DFT results

With optPBE-vdW, we obtain for Ca2RuAu3O6 (C2/m) an average DOS within approximately ±0.4 eV of the Fermi level of 0.419 states/eV per atom, a spin polarisation of the electronic states near the Fermi level of 13.64 % and a largest local magnetic moment (spin contribution) of 1.569 μB.
With GGA-PBEsol, we obtain for Ba3CaRu2S9 (P-3m1) an average DOS within approximately ±0.4 eV of the Fermi level of 0.722 states/eV per atom.
Calculations on LiZrCoSi (P-43m) with GGA-PBEsol yield an average DOS within approximately ±0.4 eV of the Fermi level of 0.415 states/eV per atom, a spin polarisation of the electronic states near the Fermi level of -22.50 %, a largest local magnetic moment (spin contribution) of 0.952 μB and a total energy with respect to the F-43m-ordered phase of 187.4 meV/atom.
With HSE06, we obtain for Pb5Ge6C (Pm) (using the Sn5Ge6C cell parameters) an average DOS within approximately ±0.4 eV of the Fermi level of 0.270 states/eV per atom.
Calculations on YC12 (Fm-3m) (using the YB12 cell parameters) with GGA-PBEsol yield an average DOS within approximately ±0.4 eV of the Fermi level of 0.349 states/eV per atom.
Calculations on FeNi12Ag3 (P4/mmm) with HSE12s (remark: doubtful: the cells may be in different spin or electronic states, so their differences needn't come from the stated change) yield an average DOS within approximately ±0.4 eV of the Fermi level of 0.357 states/eV per atom, a spin polarisation of the electronic states near the Fermi level of -39.91 % and a largest local magnetic moment (spin contribution) of 3.546 μB.
Calculations on La8W2Te4SeS (C2/m) with r²SCAN yield an average DOS within approximately ±0.4 eV of the Fermi level of 0.703 states/eV per atom, an isotropic shear modulus μ (Hill approximation) of 27.31 GPa, a modulus of elasticity (Hill average) of 70.26 GPa, a Poisson's ratio (Hill) of 0.286, an aggregate compressional wave velocity VP of 3.652 km/s and a polycrystalline transverse sound velocity of 1.998 km/s.
Calculations on Co6BSnPb (F-43m) with AM05 yield an average DOS within approximately ±0.4 eV of the Fermi level of 1.308 states/eV per atom, a spin polarisation of the electronic states near the Fermi level of -22.77 % and a largest local magnetic moment (spin contribution) of 0.348 μB.
Calculations on In5AlP3Sb3 (Amm2) (using the In5AlAs3Sb3 cell parameters) with BEEF-vdW yield an average DOS within approximately ±0.4 eV of the Fermi level of 0.429 states/eV per atom.
With LAK, we obtain for IrTl2PO8 (Cmmm) an average DOS within approximately ±0.4 eV of the Fermi level of 0.109 states/eV per atom, a spin polarisation of the electronic states near the Fermi level of 19.64 % and a largest local magnetic moment (spin contribution) of 1.067 μB.
Calculations on HfVO4 (I41md) (uniaxially strained by +0.5% along [100]) with r²SCAN yield an average DOS within approximately ±0.4 eV of the Fermi level of 0.249 states/eV per atom, a spin polarisation of the electronic states near the Fermi level of 99.95 %, a largest local magnetic moment (spin contribution) of 1.040 μB, an E(ε) − E(0) of 0.304 meV/atom and a uniaxial stress (tension positive) of 2.130 GPa.
With r²SCAN, we obtain for CrAu2 (Pnma) (under 3 GPa pressure) an average DOS within approximately ±0.4 eV of the Fermi level of 0.490 states/eV per atom and a largest local magnetic moment (spin contribution) of 3.769 μB.
With HSEsol, we obtain for Co6NiTa2V2 (P3m1) an average DOS within approximately ±0.4 eV of the Fermi level of 0.424 states/eV per atom.
Calculations on Sc8Cd3Ag (C2/m) (shear strain of +1.12% between the [010] and [100] directions) with GGA-PBEsol yield an average DOS within approximately ±0.4 eV of the Fermi level of 1.389 states/eV per atom, an E(ε) − E(0) of 0.182 meV/atom and a shear stress of 0.272 GPa.
With GGA-PBEsol, we obtain for Sc5Ge3 (P63/mcm) (uniaxially strained by +1.6% along [1-100]) an average DOS within approximately ±0.4 eV of the Fermi level of 0.687 states/eV per atom, an E(ε) − E(0) of 2.904 meV/atom and a uniaxial stress (tension positive) of 2.929 GPa.
Calculations on NbTiPt2S8 (C2/m) with OFR2 yield an average DOS within approximately ±0.4 eV of the Fermi level of 0.296 states/eV per atom.
Calculations on Mn3Pd5 (P4/mmm) (spin-restricted) with r²SCAN yield an average DOS within approximately ±0.4 eV of the Fermi level of 1.551 states/eV per atom and an E − EFM (FM-initialized reference) of 2124 meV per Mn atom.
Calculations on Au7Ag2In2 (Immm) with r²SCAN yield an average DOS within approximately ±0.4 eV of the Fermi level of 0.293 states/eV per atom.
Calculations on Ti6C3S2 (C2/m) (+2% equibiaxial strain in (100)) with r²SCAN yield an average DOS within approximately ±0.4 eV of the Fermi level of 0.506 states/eV per atom, an E(ε) − E(0) of 9.203 meV/atom and an average in-plane stress (σxx + σyy)/2 (tensile > 0) of 5.466 GPa.
Calculations on pyrochlore Lu2V2O7 (ferromagnetic) with vdW-DF yield an average DOS within approximately ±0.4 eV of the Fermi level of 0.447 states/eV per atom, a spin polarisation of the electronic states near the Fermi level of 99.16 % and a largest local magnetic moment (spin contribution) of 1.005 μB. Experimentally, Lu2V2O7 (Fd-3m) has an ordered moment of 0.97 μB (powder, for V, 5 K, SQUID saturation moment per V).
Calculations on Pt2CoPdNi4Si4 (Pmm2) with r2SCAN+SOC yield an average DOS within approximately ±0.4 eV of the Fermi level of 0.341 states/eV per atom.
Calculations on V2CrIr9 (P4/mmm) with r²SCAN (remark: doubtful: two programs disagree under PBEsol) yield an average DOS within approximately ±0.4 eV of the Fermi level of 0.654 states/eV per atom and a largest local magnetic moment (spin contribution) of 2.515 μB.
Calculations on VAg4 (C2/m) with GGA-PBEsol yield an average DOS within approximately ±0.4 eV of the Fermi level of 0.735 states/eV per atom and a largest local magnetic moment (spin contribution) of 2.407 μB.
With r2SCAN+SOC, we obtain for CdHgSe2 (R-3m) an average DOS within approximately ±0.4 eV of the Fermi level of 0.378 states/eV per atom.
Calculations on Co6TiSi4 (P-6m2) with WC yield an average DOS within approximately ±0.4 eV of the Fermi level of 0.750 states/eV per atom.
Calculations on Mn4Fe5Si3 (Imm2) with GGA-PBEsol yield an average DOS within approximately ±0.4 eV of the Fermi level of 0.957 states/eV per atom, a spin polarisation of the electronic states near the Fermi level of 23.89 % and a largest local magnetic moment (spin contribution) of 2.206 μB.
Calculations on As10Te3 (R-3m) with HSE06+D3(BJ) yield an average DOS within approximately ±0.4 eV of the Fermi level of 0.121 states/eV per atom.
With r2SCAN+rVV10, we obtain for GeInSbTe4 (Cm) an average DOS within approximately ±0.4 eV of the Fermi level of 0.227 states/eV per atom.
Calculations on PtSSe (P3m1) (under 6 GPa pressure) with LDA yield an average DOS within approximately ±0.4 eV of the Fermi level of 0.264 states/eV per atom.
Calculations on Al2B5N4P3 (R3m) with SOGGA yield an average DOS within approximately ±0.4 eV of the Fermi level of 0.113 states/eV per atom.
With optPBE-vdW, we obtain for NbSeTe (P1) an average DOS within approximately ±0.4 eV of the Fermi level of 0.601 states/eV per atom.
With HSE06, we obtain for GaB5N3P3 (Cm) an average DOS within approximately ±0.4 eV of the Fermi level of 0.115 states/eV per atom.